[r2SCAN] Li₂SiO₃ (Cmc2₁, orthorhombic), -3.6% biaxial strain in (001), no Poisson relaxation (remark: doubtful: two programs disagree under PBEsol): elastic strain energy = 20.26 meV/atom
[LDA (VWN)] 1T-ZrSe₂ (P-3m1, trigonal), constrained to the SnSe₂ lattice (remark: doubtful: the gap is so narrow that the bands may be crossed or inverted): calculated Eg^dir = 0.738 eV; vs experimental value: unstrained ZrSe2 (P-3m1): smallest direct gap = 1.61 eV
[r2SCAN] HAlO2 (Pa-3), +2.4% uniaxial strain along [001]: cell volume per atom = 7 Å³ per atom; vs experimental value: unstrained HAlO2 (Pnma): volume = 7.38 Å³/atom (diffraction)
[PBEsol] B7N4P3 (R3m), +0.75% biaxial strain in the (0001) plane: cell length a = 2.862 Å, cell length c = 49.26 Å, mass density = 3.201 g/cm³, mean NN distance = 1.658 Å, smallest first-neighbour distance of phosphorus = 1.822 Å, maximum first-shell P–neighbour separation r_max = 1.965 Å
[PBEsol] KLiO₈I₂ (R-3m, rhombohedral): cell volume per atom = 16 Å³ per atom
[SevenNet-0 (machine-learned potential)] GaAl₂BSb₄ (P3m1, trigonal): heat of formation = 0.1 eV per atom
[PET-OMat-S (machine-learned potential)] In₅As₂Sb₃ (R3m, rhombohedral): B0 = 40 GPa
[HSEsol] Sn3V2O8, sheet, +3.6% biaxial strain in its plane: calculated band-gap energy = 3.2 eV
[optB88-vdW] PbSnTe₂ (Pmma, orthorhombic), (001) biaxial strain, ε = +0.5% (remark: doubtful): density of electronic states g(E) within roughly 0.2 eV on either side of the Fermi level = 0.063 states/eV per atom
[PBE] InAlN₂ (P3m1, trigonal): cell volume per atom = 13 Å³ per atom
[PBEsol] HfWTi₂Si₄ (Pm, monoclinic): cell length a = 4.993 Å, lattice constant b = 3.703 Å, cell length c = 6.436 Å, mass density = 7.962 g/cm³, mean NN distance = 2.484 Å, β angle of the conventional unit cell = 91.20 degrees
[BLYP] Fe2CoPd5 (P4/mmm), +1.5% biaxial strain in the (100) plane, other dimensions held: net magnetization = 1.2 μB per atom
[AM05] ZrHf₅N₆ (C2/m, monoclinic): cell volume per atom = 11 Å³ per atom
[PET-MAD-S 1.6 (machine-learned potential)] LiAg₂Al (Pm-3m, cubic): cell volume per atom = 16 Å³ per atom; vs experimental value: LiAg2Al (Fm-3m): volume = 15.74 Å³/atom (diffraction)
[PBE] Pb₂Sn₂SeSTe₂ (Pm, monoclinic) (remark: doubtful: the gap is so narrow that the bands may be inverted): electron band mass = 0.14 mₑ
[PBE] SnSiO₄ (F-43m, cubic), constrained to the TiSiO₄ lattice: calculated Eg^dir = 3.801 eV
[rev-vdW-DF2] BN (Fmm2, orthorhombic): cell volume per atom = 9 Å³ per atom; vs experimental value: BN (F-43m): volume = 5.91 Å³/atom (diffraction)
[PET-OMat-S (machine-learned potential)] Mn₇FeNi₈ (Fmmm, orthorhombic) (remark: without LO-TO splitting): highest optical phonon frequency at Γ = 266 cm⁻¹
[PBEsol] ScAl7N8 (Cm): mass density = 3.300 g/cm³, mean NN distance = 1.898 Å, cell length a = 9.992 Å, lattice constant b = 6.346 Å, cell length c = 5.490 Å, β angle of the conventional unit cell = 90.06 degrees
[HSE06@PBE] Sr₂OBr₂ (Cmmm, orthorhombic), constrained to the Ba₂OBr₂ lattice: calculated band-gap energy = 4.1 eV
[MACE-MPA-0 (machine-learned potential)] Mo₂C (Pbcn, orthorhombic), (001) biaxial strain, ε = +3%: elastic strain energy = 30.65 meV/atom, mean biaxial stress (tension positive) = 12.65 GPa
[AM05] ScCd4 (I4/m), -3% uniaxial strain along [001] (remark: doubtful: it includes the strain energy of another functional's geometry): elastic strain energy = 5.519 meV/atom
[PBEsol] GaIn₂AlO₆ (R3, rhombohedral): B0 = 194 GPa
[PBEsol] BaCaVO₄ (I4mm, tetragonal), (100) biaxial strain, ε = -3%: cell length c = 12.32 Å, mass density = 5.456 g/cm³, mean NN distance = 2.057 Å, smallest first-neighbour distance of calcium = 2.423 Å, maximum first-shell Ca–neighbour separation r_max = 2.695 Å, perpendicular strain ε⊥ along the (100) normal = 2.554 %